Pt10GeSi4 (C2/m), (100) surface, 10.2 Å film by r2SCAN => avg. NN distance rNN 2.442 Å, distance between the top and bottom atomic planes of the slab 8.199 Å, minimum atomic pair distance r_min 2.394 Å
B20 AlPt (P2_13, no. 198), chromium-for-aluminum substitution (Cr_Al), 1 of 16 replaced by PBEsol => near-Fermi-level density of states (DOS, window half-width ≈ 0.4 eV) 0.278 states/eV per atom, spin polarization near EF 35.01 %, total spin magnetic moment of the cell 2.795 Bohr magnetons, largest local spin magnetic moment μ_spin 2.866 Bohr magnetons
Ti4WMn5 (P4/mmm), (101) surface, 11.6 Å film by PBEsol => work function φ 3.80 eV
CrWO4 (Cmmm, no. 65), (010)-oriented surface, film thickness 13.4 Å by PBEsol (remark: not the ground state) => surface energy per unit area 0.87 J/m^2
Li3Ba2NbN4 (C2/c), (001) surface, 4.8 Å film by HISS+SOC => calculated smallest valence-to-conduction band gap at the same k-point 2.263 eV
ullmannite-type IrSbS by PBEsol => atomic volume 18.2 Å³ per atom [experiment: IrSbS (Pca21): volume = 18.23 Å³/atom (diffraction)]
Al2Zn3Si3N8 (Pm, no. 6) by r2SCAN => a-axis length 5.443 Å, b 3.062 Å, length of lattice vector c 10.20 Å
MoW4S6Te4, chlorine-for-sulfur substitution (Cl_S) (site 2 of 6) in a sheet, 1 of 18 replaced by HSE06 (remark: doubtful) => calculated widest band gap in the vicinity of the Fermi level 1.012 eV, total spin magnetic moment of the cell 1 Bohr magnetons, largest local spin magnetic moment μ_spin 0.653 Bohr magnetons
GaInAl2TeSe3 (Pm, no. 6) by SCAN+rVV10 (remark: doubtful: it includes the strain energy of another functional's geometry) => mixing energy relative to In3GaTeSe3 and Al3GaTeSe3 in the R3m structure -13.70 meV atom⁻¹
Cu10Pt2PdCo (Pm, no. 6) by EAM (force field) => speed of sound (shear waves, polycrystal) 1.857 km/s, Debye temperature (elastic) 269.5 K
CuRh5Ti4 (P4/mmm, no. 123), neutral copper vacancy (V_Cu), 40-atom host supercell by HSEsol => near-Fermi-level density of states (DOS, window half-width ≈ 0.4 eV) 0.575 states/eV per atom
Mg3LaAl8 (P3), neutral Al vacancy (site 1 of 4), 36-atom cell by OFR2 => near-Fermi-level density of states (DOS, window half-width ≈ 0.4 eV) 0.451 states/eV per atom